| formula | space group | case | method | result | measured |
|---|---|---|---|---|---|
| gallium mononitride (GaN) | - | - | PBEsol | G_Hill 106.9 GPa; Young's modulus (Voigt–Reuss–Hill average) 270.0 GPa; elastic constant C11 345.0 GPa; elastic constant C12 129.6 GPa; elastic constant C13 93.98 GPa | shear modulus 118 GPa, Young's modulus 294 GPa, C11 390 GPa (single crystal, 300 K), C12 145 GPa (single crystal, 300 K), C13 106 GPa (single crystal, 300 K) |
| Pt | Fm-3m | -1.2% biaxial strain in the (001) plane | LDA | calculated E_gap 0.00 eV | unstrained Pt (Fm-3m): band gap 0 eV (a metal, no gap) |
| Ag | Fm-3m | +1.5% shear strain between [001] and [110] | PBE+SOC | average electron speed at the Fermi level 14.19 10⁵ m/s; shear stress component 0.382 GPa | - |
| NaBiSe2 (sodium bismuth selenide) | R-3m, rhombohedral | - | PET-OMAD-S (machine-learned potential) | V/N 26.4 Å^3/atom | - |
| CuAu-I Ga0.5Al0.5As | - | - | BLYP | directionally averaged hole effective mass (harmonic mean) 0.161 m0 | - |
| ordered Ga0.5In0.5P | P-4m2, tetragonal | - | PBE0@PBE | calculated E_gap 2.48 eV | Ga0.5In0.5P (alloy, F-43m): band gap 1.98 eV |
| D022 NbAl3 | I4/mmm | +2% uniaxial strain along [110], other dimensions held | WC | electronic DOS in a window of about ±0.2 eV centered on the Fermi energy 0.135 states/eV per atom | - |
| rock-salt SrS | Fm-3m | +4.5% shear strain between [001] and [110] | PBE+D3 | directionally averaged hole effective mass (harmonic mean) 0.560 m0; energy relative to the unstrained structure 4.268 meV/atom; shear stress component 1.116 GPa | - |
| WMoC (tungsten molybdenum carbide) | I-4m2, tetragonal | - | PET-OMAD-S (machine-learned potential) | formation energy from the elements -0.05 eV atom⁻¹ | - |
| Li-Mg-In compound Li2MgIn | Fm-3m, cubic | - | WC | electronic DOS in a window of about ±0.2 eV centered on the Fermi energy 0.303 states/eV per atom; average electron speed at the Fermi level 9.975 10⁵ m/s | - |
| Ga2AlP2N | I-4m2, tetragonal | - | PET-OMat-S (machine-learned potential) | elastic constant C44 70.53 GPa; Poisson's ratio from the Hill-averaged bulk and shear moduli 0.250; empirically estimated Vickers hardness 8.618 GPa; v_L (polycrystal) 6.682 km/s; transverse elastic wave velocity in the polycrystal 3.858 km/s; θ_D from the mean sound velocity 491.2 K | - |
| rock salt tantalum(IV) carbide | - | - | LDA | electronic DOS in a window of about ±0.2 eV centered on the Fermi energy 0.312 states/eV per atom; average electron speed at the Fermi level 9.618 10⁵ m/s; Drude plasma energy ħω_p averaged over directions 8.328 eV; direction-averaged ρλ 6.903 10⁻¹⁶ Ω m² | plasma energy 7.9 eV (fit to optical phase data) |
| rock salt titanium(IV) carbide | - | - | PBE | V/N 10.2 Å^3/atom | volume 10.13 Å³/atom (diffraction) |
| TiMoVC2 | R3m | - | PET-OMat-S (machine-learned potential) | incompressibility 225 GPa | - |
| antifluorite dilithium sulfide | - | ε_biax = -1.5% in the (110) plane | GLLB-SC | calculated smallest direct gap 7.058 eV | - |
| B1 lead monosulfide | - | ε_biax = +1.5% in the (111) plane | r2SCAN | a-axis length 6.004 Å; ρ 7.347 g cm⁻³; average nearest-neighbour interatomic distance 3.002 Å; shortest center-to-vertex distance in the S coordination polyhedron 3.002 Å; first-shell S bond distance (max.) 3.002 Å; strain component in the direction normal to (111) -1.560 % | unstrained PbS (Fm-3m): a = 5.94 Å (300 K); unstrained PbS (cubic, Fm-3m): density 7.6 g/cm³ (298 K) |
| NaSrAs (sodium strontium arsenide) | P-62m, hexagonal | - | PBEsol | V/N 26.5 Å^3/atom | volume 27.04 Å³/atom (diffraction) |
| Li | Im-3m | -1.6% biaxial strain in the (001) plane | PET-OMAD-S (machine-learned potential) | energy relative to the unstrained structure 0.001 meV/atom; mean in-plane stress σ_∥ (positive = tensile) 0.027 GPa | - |
| L12 TiPd3 | Pm-3m, cubic | - | PBEsol | a-axis length 3.866 Å; ρ 10.55 g cm⁻³; average nearest-neighbour interatomic distance 2.734 Å | a = 3.82 Å (diffraction) |
| B2 TiRu | - | - | PBEsol | ω_max(Γ) of the simulation cell 277.5 cm⁻¹; Poisson's ratio from the Hill-averaged bulk and shear moduli 0.284; v_L (polycrystal) 6.684 km/s; transverse elastic wave velocity in the polycrystal 3.668 km/s; θ_D from the mean sound velocity 503.7 K | - |
| antifluorite dilithium telluride | - | -1.2% uniaxial strain parallel to [111] | GLLB-SC | CBM effective mass 0.36 m0 | - |
| Ga2AlN3 (gallium aluminum nitride) | P3m1, trigonal | ε_biax = +2% in the (0001) plane | PET-OMAD-S (machine-learned potential) | energy relative to the unstrained structure 11.42 meV/atom; mean in-plane stress σ_∥ (positive = tensile) 7.984 GPa | - |
| cooperite (platinous sulfide) | - | +1.5% uniaxial strain parallel to [001] | r2SCAN | a-axis length 3.472 Å; c-axis lattice parameter 6.203 Å; ρ 10.09 g cm⁻³; average nearest-neighbour interatomic distance 2.328 Å; shortest center-to-vertex distance in the S coordination polyhedron 2.328 Å; first-shell S bond distance (max.) 2.328 Å | unstrained PtS (cooperite, P42/mmc): density 10.254 g/cm³ (X-ray); unstrained PtS (tetragonal, B17, P42/mmc): a = 3.469, c = 6.109 Å |
| ZrSiC2 | P3m1, trigonal | -1.2% uniaxial strain parallel to [11-20] | PBEsol | directionally averaged hole effective mass (harmonic mean) 0.283 m0; G_Hill 49.88 GPa; Young's modulus (Voigt–Reuss–Hill average) 136.2 GPa; energy relative to the unstrained structure 1.190 meV/atom; uniaxial tensile stress (negative in compression) -2.373 GPa | - |